formula  space group  system  experiment  functional  remark  result
tetragonal BaNi2As2  I4/mmm  +1.5% biaxial strain in the (001) plane  -  MACE-MPA-0 (machine-learned potential)  -  volume 20.4 Å³/atom
δ′-NbN  P63/mmc  -  NbN (hexagonal epsilon-NbN, P63/mmc): bulk modulus = 373.3 GPa (ceramic, 300 K, ultrasonic interferometry)  vdW-DF2  -  bulk modulus 261 GPa
Ti3Co5  Im-3m  -  -  SevenNet-l3i5 (machine-learned potential)  without LO-TO splitting  highest zone-center phonon frequency 228 cm-1
Ti2InC  P63/mmc  -0.75% biaxial strain in the (11-20) plane  -  PET-OMAD-S (machine-learned potential)  -  energy relative to the unstrained cell 1.502 meV/atom; mean in-plane stress, positive in tension -2.208 GPa
SrCaZrMnO₆  #47  -  -  DFT (PBEsol)  -  formation energy -2.82 eV/atom
TiMo₃N₄  #10  -  -  r2SCAN+rVV10  -  density of states within about 0.2 eV of the Fermi level 0.419 states/eV per atom
Ni₄TiGeO₈  #216  +2.25% biaxial strain in (111), no Poisson relaxation  -  DFT (PBEsol)  -  net magnetic moment 0.57 μB/atom
β-tin Si  I41/amd  -  Si (Fd-3m): volume = 20.02 Å³/atom (diffraction)  GFN1-xTB (tight binding)  -  volume 16.8 Å³/atom
Mg3Cd  Pm-3m  +2.4% uniaxial strain along [001]  -  DFT (PBEsol)  without LO-TO splitting  highest zone-center phonon frequency 253 cm-1
Sc3MnO6  Cmc21  -  -  PBE+U  -  volume 11.3 Å³/atom
Ga₃Al₂Sb₅  #119  -  -  DFT (PBE)  -  volume 30.1 Å³/atom
K2NbBiO6  R3  -  -  DFT (PBEsol)  -  formation energy -1.90 eV/atom
KEuHfNbO₆  #216  -  -  PET-OMat-S (machine-learned potential)  without LO-TO splitting  highest zone-center phonon frequency 842 cm-1
Ba₂TaSnO₆  #123  -  -  SevenNet-l3i5 (machine-learned potential)  -  shear modulus (Hill average) 77.68 GPa; Young's modulus (Hill average) 186.0 GPa; elastic constant C11 251.6 GPa; elastic constant C12 53.44 GPa; elastic constant C13 38.34 GPa; elastic constant C33 174.1 GPa
NaLaZr₂O₆  #123  -  -  PBE0@PBE  -  calculated smallest direct gap 5.952 eV
zinc-blende InP  #216  +2% [111] uniaxial strain  unstrained InP (F-43m): hole mass = 0.64 m_e (density-of-states)  PBE+D3(BJ)  -  hole mass (harmonic mean over directions) 0.097 m_e; energy relative to the unstrained cell 3.309 meV/atom; uniaxial stress, positive in tension 2.063 GPa